DFT results

Q: What does PBEsol give for GaCrBr₂F in P4/mmm (magnetic ordering: ferromagnetic)?
A: The lattice constant a is 5.240 Å, the lattice constant c is 3.902 Å, the density is 4.659 g/cm³ and the mean distance to the nearest neighbour is 2.482 Å.

Q: What does r2SCAN give for AgCu2S2O10 in C2/m (-3% uniaxial strain along [010])?
A: The lattice constant a is 7.486 Å, the lattice constant b is 6.344 Å, the lattice constant c is 8.141 Å, the density is 4.308 g/cm³, the mean distance to the nearest neighbour is 1.568 Å and the shortest distance from S to its first shell of neighbours is 1.454 Å.

Q: What does r2SCAN+D3(BJ) give for C14H12O8S4 in P-1 (at 1.5 GPa)?
A: The lattice constant a is 6.728 Å, the lattice constant b is 7.338 Å, the lattice constant c is 8.219 Å, the density is 1.902 g/cm³, the mean distance to the nearest neighbour is 1.248 Å and the shortest distance from S to its first shell of neighbours is 1.731 Å.
In the lab, C14H12O8S4 (P-1) shows a = 6.867, b = 7.878, c = 8.434 Å (single crystal, 100 K, single-crystal X-ray diffraction, on the paper's own axes).

Q: What does r2SCAN give for Au7AgCuSn3 in Imm2 (-1.2% uniaxial strain along [010])?
A: The lattice constant a is 4.215 Å, the lattice constant b is 4.185 Å, the lattice constant c is 25.09 Å, the density is 14.30 g/cm³, the mean distance to the nearest neighbour is 2.918 Å and the shortest distance from Cu to its first shell of neighbours is 2.855 Å.

Task: estimate the HSE06 result for wolframite indium tantalate in P2/c.
Answer: lattice constant a 4.840 Å, lattice constant b 5.804 Å, lattice constant c 5.168 Å, density 8.233 g/cm³, mean distance to the nearest neighbour 1.962 Å and β of the conventional cell 91.36 °
When InTaO4 (P2/c) is measured, a = 4.832 Å (powder XRD, on the paper's own axes).

Q: What does HSE06 give for Sn₅SrTe₆ in C2/m?
A: The lattice constant a is 7.873 Å, the lattice constant b is 13.64 Å, the lattice constant c is 7.870 Å, the density is 6.029 g/cm³, the mean distance to the nearest neighbour is 3.172 Å and the β of the conventional cell is 109.5 °.

Task: estimate the PBEsol result for D019 GaFe₃ ((0001) in-plane biaxial strain of -1.5%).
Answer: lattice constant a 5.017 Å, lattice constant c 4.147 Å, density 8.716 g/cm³, mean distance to the nearest neighbour 2.440 Å, shortest distance from Ga to its first shell of neighbours 2.509 Å and longest distance from Ga to its first shell of neighbours 2.560 Å

Q: What does r2SCAN give for bismuth dioxide in C2/c ((001) in-plane biaxial strain of +3%)?
A: The lattice constant a is 12.79 Å, the lattice constant b is 5.337 Å, the lattice constant c is 5.486 Å, the density is 9.050 g/cm³, the mean distance to the nearest neighbour is 2.128 Å and the shortest distance from Bi to its first shell of neighbours is 2.107 Å.
When BiO2 (C2/c) is measured, a = 12.367, b = 5.118, c = 5.567 Å (powder diffraction, on the paper's own axes).

Q: What does PBEsol give for Ni2In-type Mn2Sn in P63/mmc (no spin)?
A: The lattice constant a is 4.349 Å, the lattice constant c is 4.996 Å, the density is 9.278 g/cm³ and the mean distance to the nearest neighbour is 2.498 Å.
In experiments on Mn2Sn (filled NiAs (B8) type, P63/mmc), a = 4.385, c = 5.504 Å (Mn-saturated at 475 C, X-ray diffraction).

Q: What does HSE06+D3 give for C₂H₆N₁₀O₂ in P-1 (under an applied pressure of 1.5 GPa)?
A: The lattice constant a is 4.680 Å, the lattice constant b is 5.815 Å, the density is 2.010 g/cm³, the mean distance to the nearest neighbour is 1.206 Å, the shortest distance from C to its first shell of neighbours is 1.328 Å and the longest distance from C to its first shell of neighbours is 1.428 Å.
Measurements on C2H6N10O2 (P-1) find a = 4.75, b = 5.893, c = 6.704 Å (single crystal, 153.15 K, single-crystal X-ray diffraction, on the paper's own axes).

Task: estimate the PBEsol result for CrVZrN3 in P3m1 (+0.75% biaxial strain in the (0001) plane).
Answer: lattice constant a 3.062 Å, lattice constant c 7.121 Å, density 6.784 g/cm³, mean distance to the nearest neighbour 2.094 Å, shortest distance from V to its first shell of neighbours 2.068 Å and longest distance from V to its first shell of neighbours 2.124 Å

Q: What does r2SCAN+rVV10 give for Bi₂InSe₄ in R-3m?
A: The lattice constant a is 4.148 Å, the lattice constant c is 38.99 Å, the density is 7.275 g/cm³ and the mean distance to the nearest neighbour is 2.869 Å.

Q: What does r2SCAN+D3(BJ) give for C₁₂H₁₂S₄ in P2₁/c?
A: The lattice constant a is 6.277 Å, the lattice constant b is 14.01 Å, the lattice constant c is 12.79 Å, the density is 1.684 g/cm³, the mean distance to the nearest neighbour is 1.238 Å and the β of the conventional cell is 94.25 °.

Q: What does r2SCAN give for Cu2CdGeSe2Te2 in P1?
A: The lattice constant a is 5.975 Å, the lattice constant b is 5.987 Å, the lattice constant c is 7.113 Å, the density is 5.835 g/cm³ and the mean distance to the nearest neighbour is 2.490 Å.

Q: What does r2SCAN give for MgTi2O4 in Fd-3m (-2.4% uniaxial strain along [111])?
A: The lattice constant a is 8.441 Å, the density is 4.068 g/cm³, the mean distance to the nearest neighbour is 1.972 Å, the shortest distance from Ti to its first shell of neighbours is 2.044 Å, the longest distance from Ti to its first shell of neighbours is 2.050 Å and the mean transverse strain is 0.811 %.
In experiments on unstrained MgTi2O4 (spinel, Fd-3m), a = 8.474 Å (powder) and the density is 4.05 g/cm³ (pycnometry).

Q: What does r2SCAN give for orthorhombic calcium zirconate (uniaxially strained by +1.6% along [010])?
A: The lattice constant a is 5.762 Å, the lattice constant b is 8.150 Å, the lattice constant c is 5.566 Å, the density is 4.556 g/cm³, the mean distance to the nearest neighbour is 2.151 Å and the shortest distance from O to its first shell of neighbours is 2.093 Å.
As measured, CaZrO3 (perovskite, Pnma) has a = 4.02 Å (on the paper's own axes). As measured, unstrained CaZrO3 (perovskite type, Pnma) has a density of 4.621 g/cm³ (X-ray cell volume).

Q: What does r2SCAN give for GaAlFeTa₆ in P-6 (uniaxially strained by +1% along [0001])?
A: The lattice constant a is 7.227 Å, the lattice constant c is 3.301 Å, the density is 13.77 g/cm³, the mean distance to the nearest neighbour is 2.615 Å, the shortest distance from Fe to its first shell of neighbours is 2.459 Å and the longest distance from Fe to its first shell of neighbours is 2.459 Å.

Q: What does r2SCAN give for Pd3Ni2 in C2/c (no spin)?
A: The lattice constant a is 4.637 Å, the lattice constant b is 13.15 Å, the lattice constant c is 4.645 Å, the density is 10.96 g/cm³ and the mean distance to the nearest neighbour is 2.574 Å.

Task: estimate the r2SCAN+rVV10 result for SnSiTe3 in P-31m.
Answer: lattice constant a 7.115 Å, lattice constant c 7.210 Å, density 5.565 g/cm³, mean distance to the nearest neighbour 2.591 Å, shortest distance from Si to its first shell of neighbours 2.326 Å and longest distance from Si to its first shell of neighbours 2.515 Å

Q: What does PBEsol give for ordered In₀.₂₅Al₀.₇₅As in Fmmm?
A: The lattice constant a is 7.585 Å, the lattice constant b is 7.602 Å, the lattice constant c is 10.75 Å, the density is 5.308 g/cm³ and the mean distance to the nearest neighbour is 2.637 Å.

Q: What does HSE06 give for ordered MgS₀.₂₅Se₀.₅Te₀.₂₅ in Fmm2?
A: The lattice constant a is 8.501 Å, the lattice constant b is 8.503 Å, the lattice constant c is 11.92 Å, the density is 3.198 g/cm³ and the mean distance to the nearest neighbour is 2.533 Å.

Q: What does r2SCAN give for ordered Ga₀.₇₅Al₀.₁₂₅In₀.₁₂₅As₀.₈₇₅Sb₀.₁₂₅ in Cm (uniaxially strained by -0.5% along [001])?
A: The lattice constant a is 13.43 Å, the lattice constant b is 8.170 Å, the lattice constant c is 7.023 Å, the density is 5.199 g/cm³, the mean distance to the nearest neighbour is 2.475 Å and the shortest distance from Sb to its first shell of neighbours is 2.591 Å.

Q: What does r2SCAN give for ZrCoNi6 in P4/mmm?
A: The lattice constant a is 5.123 Å, the lattice constant c is 3.592 Å, the density is 8.848 g/cm³ and the mean distance to the nearest neighbour is 2.486 Å.

Task: estimate the r2SCAN result for Ni₃Pt₄W₂ in C2/m (uniaxially strained by +2.4% along [100]).
Answer: lattice constant a 8.818 Å, lattice constant b 3.738 Å, lattice constant c 7.996 Å, density 17.70 g/cm³, mean distance to the nearest neighbour 2.605 Å and shortest distance from Pt to its first shell of neighbours 2.598 Å